Computed values

According to r²SCAN+rVV10, calcite-type iron carbonate has a cohesive energy of 5.71 eV per atom.
According to PBEsol-1/2, orthorhombic Sn2BaS5 (Pccn, #56) (on the r2SCAN+rVV10 structure) has a calculated band gap of 2.44 eV. As measured, Sn2BaS5 (orthorhombic) has a band gap of 2.35 eV (single crystal, approximate value).
At the PBE0 level, demicheleite-(Br) (bismuth sulfobromide) (on the r2SCAN+rVV10 structure) shows a calculated least direct gap of 3.48 eV. Experiment gives BiSBr (Pnma) a smallest direct gap of 2.03 eV (film, photothermal deflection spectroscopy).
At the mTASK level, orthorhombic BaV2O6·H2O (P2_12_12_1, #19) (on the r2SCAN structure) shows a calculated least direct gap of 4.20 eV.
At the BEEF-vdW level, orthorhombic nickel(II) sulfate (NiSO4) (Cmcm, #63) shows a volume of 11.3 Å³ per atom. When NiSO4 (Cmcm) is measured, the volume is 10.68 Å³/atom (diffraction).
According to optB86b-vdW, URu2Si2 (I4/mmm) has a formation energy of -0.63 eV per atom.
At the r²SCAN0 level, orthorhombic SnSr2S3F2 (Pnma, #62) shows a calculated band gap of 4.30 eV. Experimentally, SnSr2S3F2 (orthorhombic) has a band gap of 3.06 eV.
According to rev-vdW-DF2, cubic chromium monosilicide (CrSi) (P2_13, #198) has a spin moment of Cr of 0.00 μB.
According to HSE06+D3, antifluorite potassium sulphide has a lattice constant a of 7.239 Å. Experiment gives it a = 7.39 Å (fluorite, X-ray diffraction).
According to r²SCANh, Ba3NiSb2O9 (P63mc) (remark: in its own antiferromagnetic order) has a magnetic moment of 0.00 μB per atom.
At the DD-r²SCANH with spin-orbit coupling level, AgAlTe2 (I-42d) (on the r2SCAN+rVV10 structure) shows a calculated least direct gap of 2.24 eV. In the lab, it shows a band gap of 2.27 eV (chalcopyrite, direct).
At the HSE06 level, GdCd4O(BO3)3 (Cm) shows a volume of 12.1 Å³ per atom. When it is measured, the volume is 12.04 Å³/atom (293 K, diffraction).
According to vdW-DF2, fcc lead has an elastic constant C33 of 37.9 GPa, an elastic constant C44 of 12.2 GPa and an elastic constant C66 of 12.2 GPa. Measurements on it find a C44 of 14 GPa (single crystal, 298 K).
At the PBE level, monoclinic manganese tetraboride (MnB4) (P2_1/c, #14) shows a volume of 7.2 Å³ per atom. As measured, MnB4 (C2/m) has a volume of 7.33 Å³/atom (diffraction).
At the PBE level, orthorhombic LuLa3Se6 (Pnnm, #58) shows a volume of 27.5 Å³ per atom. When it is measured, the volume is 26.68 Å³/atom (193 K, diffraction).
At the r2SCAN level, AuGa2 (Fm-3m) shows a bulk modulus of 87 GPa.
At the HSE06+D3 level, orthorhombic Ca10Ge16B6O51 (Pba2, #32) shows a formation energy of -2.39 eV per atom.
At the r²SCANh level, orthorhombic Cu2Cs3I5 (Pnma, #62) (on the r2SCAN+rVV10 structure) shows a calculated least direct gap of 3.77 eV. In the lab, it shows a band gap of 3.8 eV (single crystal).
At the optB86b-vdW level, full-Heusler GaVMn2 shows a formation energy of -0.25 eV per atom.
At the revPBE+D3 level, triclinic CuCsS6 (P-1, #2) shows a lattice constant a of 7.030 Å, a lattice constant b of 10.567 Å, a lattice constant c of 11.115 Å, a cell angle α of 74.47 degrees, a cell angle β of 86.44 degrees and a cell angle γ of 78.50 degrees.
According to r²SCAN+rVV10, portlandite (slaked lime) (remark: the highest polar mode's) has a TO phonon at Γ of 3790 cm⁻¹.
According to rVV10, monoclinic zirconium dioxide (P2_1/c, #14) has a volume of 12.2 Å³ per atom. In the lab, ZrO2 (P21/c) shows a volume of 11.70 Å³/atom (diffraction).
At the r2SCAN level, dolomite CaMg(CO3)2 (R-3) shows a static dielectric constant of 7.5. In the lab, it shows a static permittivity of 6.8 (dolomite, mean value for natural mineral).
According to HISS, YNiSb (F-43m) (on the r2SCAN structure) has a calculated band gap of 0.44 eV.